zircon-type BVO, (001) in-plane biaxial strain of -1.2% / PBE / strain normal to the (001) plane 0.795 %
ZnMg$_{3}$O$_{4}$ (Cmmm, No. 65) / rigid-ion Morse (force field) / volume 9 Å³/atom
KCuO (I4/mmm) / SevenNet-l3i5 (machine-learned potential) / volume 20 Å³/atom; vs experimental value: volume 19.82 Å³/atom (diffraction)
Cu3VSeS3 (R3m), +0.75% biaxial strain in the (0001) plane / r2SCAN / energy relative to the unstrained cell 0.414 meV/atom / mean in-plane stress, positive in tension 0.575 GPa
TaBiCa$_{2}$O$_{6}$ (Pmm2, No. 25) / PBE / energy of formation -2.4 eV/atom
AlIn$_{3}$Sc$_{3}$N$_{7}$ (Cm, No. 8), under biaxial strain of +3% in the (001) plane, other dimensions fixed / MACE-MPA-0 (machine-learned potential) / energy relative to the unstrained cell 27.03 meV/atom / mean in-plane stress, positive in tension 11.23 GPa
Sc$_{2}$Se$_{2}$Te (R3m, No. 160), (0001) in-plane biaxial strain of -1.5% / HSE06 / calculated smallest direct gap 1.586 eV
CdAgCu (Imma) / PBEsol / lattice constant a 4.958 Å / lattice constant b 5.532 Å / lattice constant c 7.168 Å / density 9.589 g/cm³ / mean distance to the nearest neighbour 2.659 Å / shortest distance from Cd to its first shell of neighbours 2.917 Å